Computed values

cubic RhLiRb$_{2}$Br$_{6}$ (space group Fm$\bar{3}$m, cubic) was studied in PBEsol, where its volume equals 27.8 Å³ per atom.

trigonal Co$_{3}$Ca$_{2}$NaO$_{9}$ (space group P$\bar{3}$c1, trigonal) was studied in r²SCAN, where its volume equals 10.1 Å³ per atom.

monoclinic FeLi$_{2}$O$_{3}$ (space group C2, monoclinic) was studied in r²SCAN+U, where its volume equals 8.6 Å³ per atom.

Within r²SCAN, cubic SnV$_{2}$Hf (space group Fm$\bar{3}$m, cubic) is found to have a volume of 17.9 Å³ per atom.

Within r²SCAN, trigonal Nb$_{3}$Ba$_{2}$O$_{9}$ (space group P$\bar{3}$m1, trigonal) is found to have a volume of 14.1 Å³ per atom.

monoclinic FeNi$_{3}$LiO$_{5}$ (space group Cm, monoclinic) was studied in r²SCAN+U, where its volume equals 9.1 Å³ per atom.

monoclinic AgCsCl$_{2}$ (space group C2/c, monoclinic) was studied in r²SCAN, where its volume equals 32.3 Å³ per atom. When AgCsCl2 (Cmcm) is measured, the volume is 29.84 Å³/atom (diffraction).

Within PBEsol, α-quartz beryllium fluoride (space group P3$_{1}$21, trigonal) is found to have a volume of 11.3 Å³ per atom. Experiment gives it a volume of 11.21 Å³/atom (100 K, diffraction).

Within r²SCAN, CoB9N9 (space group R3m) is found to have a volume of 6.3 Å³ per atom.

Within optB86b-vdW, monoclinic Pd$_{3}$S$_{4}$Br$_{2}$ (space group C2/m, monoclinic) is found to have a volume of 21.2 Å³ per atom.

Within r²SCAN, LiV2Br2Cl4 (space group Pnn2) is found to have a volume of 21.9 Å³ per atom.

Within PBE, cubic vanadium pentoxide (V$_{2}$O$_{5}$) (space group I2$_{1}$3, cubic) is found to have a volume of 28.5 Å³ per atom. In the lab, V2O5 (Pmmn) shows a volume of 12.91 Å³/atom (diffraction).

Within r²SCAN, tetragonal Pt$_{3}$MnMg$_{2}$ (space group P4/mmm, tetragonal) is found to have a volume of 15.3 Å³ per atom.

Within r²SCAN, Cr4ZnSb4Te (space group P3m1) is found to have a volume of 22.5 Å³ per atom.

Within PBE0, calcite-type magnesium carbonate is found to have a volume of 9.3 Å³ per atom. Experimentally, it has a volume of 9.31 Å³/atom (297 K, diffraction).

Within PBE, tetragonal Sn$_{2}$Pt$_{2}$La (space group P4/nmm, tetragonal) is found to have a volume of 23.2 Å³ per atom.

PaGeO4 (space group I41/amd) was studied in r²SCAN, where its volume equals 14.0 Å³ per atom.

Within HSEsol, rhombohedral Pt$_{3}$Cs$_{2}$Se$_{4}$ (space group R$\bar{3}$m, rhombohedral) is found to have a volume of 30.6 Å³ per atom.

orthorhombic Li$_{2}$N$_{3}$Cl (space group C222, orthorhombic) was studied in PBE, where its volume equals 20.5 Å³ per atom.

cubic OsTi$_{6}$As (space group Pm$\bar{3}$, cubic) was studied in PBE, where its volume equals 15.9 Å³ per atom.

hexagonal Pb$_{3}$Sr (space group P6$_{3}$/mmc, hexagonal) was studied in LDA, where its volume equals 29.5 Å³ per atom. In experiments on Pb3Sr (P4/mmm), the volume is 30.84 Å³/atom (diffraction).

Within r²SCAN, tetragonal LiGe (space group I4$_{1}$/a, tetragonal) is found to have a volume of 17.1 Å³ per atom. When LiGe (I41/a) is measured, the volume is 17.23 Å³/atom (293 K, diffraction).

Within r²SCAN+rVV10, Ag2FeGaS4 (space group I-4) is found to have a volume of 21.0 Å³ per atom.

tetragonal OsTlO$_{4}$ (space group I4$_{1}$/a, tetragonal) was studied in r²SCAN, where its volume equals 18.1 Å³ per atom.